According to DFT-r2SCAN, Ta8Pt in I4/mmm has a ΔEf of -0.2 eV/atom.
At the DFT (LDA) level, Sn6H16O4P2 in P-1 (remark: doubtful: it includes the strain energy of another functional's geometry) shows a ΔEf of -0.3 eV/atom.
According to SevenNet-l3i5 (machine-learned potential), TaRe3S5Te3 in P3m1 (remark: doubtful: it includes the strain energy of another functional's geometry) has a ΔEf of -0.3 eV/atom.
According to RPA@r2SCAN, PbSn2S3 in P-3m1 has a ΔEf of -0.6 eV/atom.
According to DFT-r2SCAN, Ba2CuAsBi in Cmc2_1 has a ΔEf of -0.9 eV/atom.
At the DFT-PBEsol level, Lu3CuO6 in P-1 shows a ΔEf of -2.9 eV/atom.
At the DFT (LDA) level, KIn3As2Se2 in P-4m2 shows a ΔEf of -0.5 eV/atom.
At the DFT-PBEsol level, CuAu-ordered CuInS2 shows a ΔEf of -0.5 eV/atom. As measured, CuInS2 (I-42d) has a formation enthalpy of -221.7 kJ/mol.
According to PET-OMat-S (machine-learned potential), MoPt12 in Im-3 has a ΔEf of -0.1 eV/atom.
At the HSE06+D3(BJ) level, GeS2 in P3121 (remark: doubtful: it includes the strain energy of another functional's geometry) shows a ΔEf of -0.4 eV/atom. As measured, GeS2 (phase not stated) has a formation enthalpy of -125.4 kJ/mol (298 K).
According to DFT-PBEsol, Sc5Co4In in P4/mmm has a ΔEf of -0.4 eV/atom.
At the MACE-MPA-0 (machine-learned potential) level, Hf3V2C2N3 in R3m shows a ΔEf of -1.2 eV/atom.
According to DFT-r2SCAN, Ag5In3 in C2/m (remark: doubtful: the cells may differ in a second way, such as a distortion that only some of them made, so their differences needn't come from the stated change) has a ΔEf of 0.0 eV/atom.
According to MACE-MPA-0 (machine-learned potential), LaZnSbS in R-3m has a ΔEf of -1.2 eV/atom.
At the rev-vdW-DF2 level, Ta2GaSe2 in R-3m shows a ΔEf of -0.4 eV/atom.
At the DFT-r2SCAN level, Gd4BiSbO4 in P4/mmm shows a ΔEf of -2.9 eV/atom.
At the PET-OMat-S (machine-learned potential) level, ZrPd2Sb in P6_3/mmc shows a ΔEf of -0.7 eV/atom.
According to DFT-PBEsol, Mn6B2Si in Immm has a ΔEf of -0.4 eV/atom.
According to PET-MAD-S 1.6 (machine-learned potential), NaLuRhSb in P-43m has a ΔEf of -0.5 eV/atom.
At the PBEsol+D3 level, ordered In0.4Ga0.6N in Cm (remark: doubtful: it includes the strain energy of another functional's geometry) shows a ΔEf of -0.5 eV/atom.
At the DFT-HSE06 level, Gd2Ni2In in P4/mbm shows a ΔEf of -0.5 eV/atom.
At the DFT-PBEsol level, Fr4Mg2Se3O in Cm shows a ΔEf of -1.3 eV/atom.
According to BEEF-vdW, IrCo2Ni8 in C2/m (remark: doubtful: it includes the strain energy of another functional's geometry) has a ΔEf of 0.0 eV/atom.
According to DFT-HSE06, PbTiGeO5 in C2/c has a ΔEf of -2.2 eV/atom.